Crystal; Space group; Case; Method; Result; experimental value
O3-CoO2; -; -; r2SCAN+rVV10; "site magnetic moment (max.) 0.86 Bohr magnetons; magnetisation μ_0M 0.00 T; min(E_non-FM) − E_FM -33 meV per magnetic atom"; -
PtGa2MoO6; No. 65; -; HSE; magnetic moment per atom 0.00 μ_B/atom; -
K2Ni3As4; Fmmm; -; GGA-PBE; ΔE_f -0.31 eV per atom; -
TlScTe2; No. 166; -; HSE; calculated smallest direct band-gap energy E_g,dir 1.09 eV; -
NaAgSnSe2; No. 129; -; HSEsol; "calculated smallest direct band-gap energy E_g,dir 0.66 eV; D_calc 5.80 g/cm^3; formation energy ΔE_cp relative to the most competing phases 29 meV atom⁻¹"; -
K2Ag2F9; No. 12; -; r²SCAN; "D_calc 3.42 g/cm^3; formation energy ΔE_cp relative to the most competing phases 69 meV atom⁻¹; atomization energy per atom 2.91 eV per atom"; -
(POCl3)(Cl2); No. 8; -; r2SCAN+D4; ΔE_f -0.93 eV per atom; -
MgCu2-type CePt2; -; -; GGA-PBE; atomic volume 19.6 A^3/atom; -
CsAsO3; No. 36; -; r²SCAN; magnetic moment per atom 0.00 μ_B/atom; -
LiGe4P3; Amm2; -; GGA-PBE; "D_calc 3.76 g/cm^3; formation energy ΔE_cp relative to the most competing phases 45 meV atom⁻¹; atomization energy per atom 3.50 eV per atom; total DOS at the Fermi energy 0.049 per eV per atom"; -
NaCoFeO4; No. 7; -; r2SCAN+U; "site magnetic moment (max.) 1.89 Bohr magnetons; magnetisation μ_0M 0.00 T; min(E_non-FM) − E_FM -6 meV per magnetic atom"; -
Li2MgGeS4; No. 31; -; GGA-PBE; magnetic moment per atom 0.00 μ_B/atom; -
Na3Mn4Sb4; No. 99; -; r²SCAN; magnetic moment per atom 0.00 μ_B/atom; -
MnPdAl; P63/mmc; -; r²SCAN; ΔE_f -0.61 eV per atom; -
HfFeNi2B2; No. 65; -; r²SCAN; magnetic moment per atom 0.00 μ_B/atom; -
Li2NiF5; No. 12; -; r2SCAN+U; "D_calc 3.32 g/cm^3; formation energy ΔE_cp relative to the most competing phases 24 meV atom⁻¹"; -
KAg2P3; No. 15; -; r2SCAN+rVV10; magnetic moment per atom 0.00 μ_B/atom; -
Sc3SnB4; No. 47; -; GGA-PBE; "shear elastic modulus 102 GPa; Young's modulus E 242 GPa"; -
Be3Al2C3; No. 194; -; r²SCAN; magnetic moment per atom 0.00 μ_B/atom; -
RbGd2F7; No. 39; -; GGA-PBE; ΔE_f -3.73 eV per atom; -
LaNd2Ta3O12; No. 36; -; r2SCAN+rVV10; ΔE_f -3.52 eV per atom; -
monoclinic Cu2SiS3; -; -; r2SCAN+rVV10; magnetic moment per atom 0.00 μ_B/atom; -
Ag2SnTe2Se; No. 8; -; HSE; "calculated smallest direct band-gap energy E_g,dir 0.24 eV; D_calc 5.81 g/cm^3; formation energy ΔE_cp relative to the most competing phases 5 meV atom⁻¹"; -
Sc3Cr2Si3; No. 63; double counting: fixed, kelvin: 600; PBEsol+DMFT at 600 K with a fixed double counting, paramagnetic; "paramagnetic DMFT band gap 0.0 eV; maximum single-axis long-lived local moment of the paramagnetic phase from DMFT 2.6 Bohr magnetons; max. local √⟨m_z²⟩ (DMFT) 3.14 Bohr magnetons"; -
Fe3O2Br5; Pmn21; -; r2SCAN+U+rVV10; "D_calc 3.92 g/cm^3; formation energy ΔE_cp relative to the most competing phases 137 meV atom⁻¹"; -
Ba3Zr2S7; I4/mmm; -; GGA-PBE; "D_calc 4.19 g/cm^3; formation energy ΔE_cp relative to the most competing phases 10 meV atom⁻¹; atomization energy per atom 5.19 eV per atom"; -
Li3Ga; No. 225; -; GGA-PBE; atomic volume 16.0 A^3/atom; -
vacancy-ordered double perovskite Cs2ZrBr6; -; -; HSE; calculated smallest direct band-gap energy E_g,dir 3.86 eV; Cs2ZrBr6 (Fm-3m): optical gap = 3.76 eV (nanostructure, UV-visible absorption onset)
Be2MnF6; No. 15; -; r2SCAN+U; atomic volume 11.9 A^3/atom; -
U4FeSi3; No. 140; -; r²SCAN; "D_calc 12.10 g/cm^3; atomization energy per atom 5.39 eV per atom; total DOS at the Fermi energy 0.79 per eV per atom"; -
CaMn6P4; No. 187; -; GGA-PBE; "site magnetic moment (max.) 1.83 Bohr magnetons; magnetisation μ_0M 0.00 T; modulus of the electron spin polarization P(E_F) 0.0 %; min(E_non-FM) − E_FM -17 meV per magnetic atom"; -
CsSbF6; No. 186; -; GGA-PBE; atomic volume 38.0 A^3/atom; CsSbF6 (R-3): volume = 18.62 Å³/atom (diffraction)